Computed values

Task: estimate the HSE06 hybrid DFT result for Ir₇Ga [#225].
Answer: theoretical band gap 0.00 eV

Task: estimate the HSE12 result for 1T-molybdenum(IV) telluride (at the lattice parameters of VTe₂).
Answer: theoretical band gap 0.00 eV
Measurements on unstrained MoTe2 (2H, P63/mmc) find a band gap of 0.88 eV (300 K, infrared measurement at ambient conditions).